Simulation summary

HSE06@PBE run on (111)-oriented vacancy-ordered double perovskite K2PtBr6 surface [Fm-3m, #225], 12.2 Å thick film finished: EA = 4.75 eV
LDA run on Sn3SSe5 [Cm, #8], 2D slab, thickness of 2 layers (remark: doubtful) finished: EA = 5.50 eV
r²SCAN run on Cs2SnBrCl5 [I4mm], (100) surface, 14.8 Å film finished: EA = 4.53 eV
HSE run on GaS (gallium sulfide) [R-3m, #166], 2D slab, thickness of 2 layers finished: EA = 3.55 eV
r²SCAN run on (11-20)-oriented Cd2HgS2Te surface [P3m1, #156], 4.3 Å thick film finished: EA = 3.62 eV
r²SCAN run on (110)-oriented C surface [Fd-3m, #227], 8.8 Å layer with hydrogen surface passivation finished: EA = 0.61 eV
rSCAN run on (11-20)-oriented wurtzite BeSe surface, 14.6 Å thick film finished: EA = 2.73 eV
GGA-PBE run on ZrTiN2Cl2 [Pmm2, #25], 2D slab, thickness of 2 layers (remark: doubtful) finished: EA = 5.42 eV
GGA-PBEsol run on Ga3PAs2 [Imm2], (010) surface, 17.8 Å film finished: EA = 4.16 eV
HSE run on SnSe2 (tin selenide), neutral vacant Sn site (Va(Sn)) in a sheet, 36-atom supercell finished: EA = 5.88 eV
GGA-PBE run on (110)-oriented β-PtI2 surface, 10.3 Å thick film finished: EA = 4.70 eV
LDA run on high-temperature clinoenstatite (MgSiO3), (001) facet, 7.4 Å thick film finished: EA = 3.07 eV
WC run on In2GaAl2P5 [Cm], (010) surface, 6.0 Å film finished: EA = 4.88 eV
GGA-PBEsol run on Ga3AlAs4 (gallium aluminum arsenide) [P3m1, #156], (11-20) facet, 6.0 Å thick film finished: EA = 4.55 eV
HSE06@PBE run on InAl3As4 (indium aluminum arsenide) [Cm, #8], (010) facet, 4.1 Å thick film finished: EA = 3.45 eV
PBE0@PBE run on beta-Ga2O3 [C2/m], (100) surface, 18.2 Å film finished: EA = 4.38 eV; vs experimental value: electron affinity 4 eV (single crystal, (100) face, photoemission spectroscopy)
LDA run on (11-20)-oriented SnSiGe2 surface [R3m, #160], 4.2 Å layer with hydrogen surface passivation finished: EA = 3.32 eV
vdW-DF2 run on Ta2O5 (tantalum oxide) [Cmmm, #65], (010) facet, 19.7 Å thick film finished: EA = 4.74 eV; vs experimental value: Ta2O5 (phase not stated): electron affinity 3.3 eV
GGA-PBE run on orthorhombic MgSiN2 [Pna21], (100) surface, 10.6 Å film finished: EA = 2.62 eV
LDA run on PtS2 (platinum sulfide) [P-3m1, #164], 2D slab, thickness of 3 layers finished: EA = 5.12 eV
GGA-PBEsol run on HfTiSe4 [I41/amd], (110) surface, 9.3 Å film finished: EA = 5.19 eV
RPBE run on Al2O3 [R-3], (11-20) surface, 9.6 Å film finished: EA = 3.38 eV; vs experimental value: Al2O3 (phase not stated): electron affinity 1 eV
GGA-PBEsol run on MgZnTe2 (magnesium zinc telluride) [R3m, #160], (11-20) facet, 8.8 Å thick film finished: EA = 3.44 eV
optB88-vdW run on (11-20)-oriented Ga4AlP2As3 surface [R3m, #160], 7.9 Å thick film finished: EA = 4.23 eV
r²SCAN run on Pt4SSe7 [Pm, #6], 2D slab, layer number N = 1 (remark: doubtful) finished: EA = 4.33 eV
GGA-PBE run on CaF2 (calcium fluoride) [Pmc21, #26], (010) facet, 12.5 Å thick film finished: EA = 2.20 eV
LDA run on MgCd2Zn3O6 (magnesium cadmium zinc oxide), (10-10)-oriented film, ~10 Å thick ({11-20} of the parent hexagonal lattice) finished: EA = 5.14 eV
GGA-PBE run on LiGaTe2, (11-20) film, about 11 Å thick (on the ordered crystal's own axes) finished: EA = 4.53 eV
r²SCAN run on Mg5ZnO6 [C2/m], (100) surface, 19.0 Å film finished: EA = 1.34 eV
PBE+SOC run on BiSc3Se2TeS3, 2D slab (remark: doubtful) finished: EA = 5.10 eV
GGA-PBEsol run on GaAlSe3 [Cc], (010) surface, 6.8 Å film finished: EA = 4.27 eV
GGA-PBE run on ScCuS2 (scandium copper sulfide) [P3m1, #156], (11-20) facet, 9.4 Å thick film finished: EA = 3.85 eV